DFT results

RPBE gives the (110) face of Mg3ZnS4 (P4/mmm, no. 123) (film thickness 5.1 Å) an electron affinity (EA) of 2.86 eV. When Ba2BiTaO6 (R-3) is measured, the band gap is 3.2 eV (film, 40 nm, optical absorption). hybrid DFT (HSE06) predicts that Ba-site K (K(Ba)) in Ba2BiTaO6 (R-3, no. 148) (substitution level 1/6) has a calculated largest gap near EF of 3.144 eV, a calculated HOMO-LUMO energy gap ΔEHL of 0.000 eV, a net spin magnetisation per cell of 1 Bohr magnetons and a highest spin moment of any atom of 0.087 Bohr magnetons.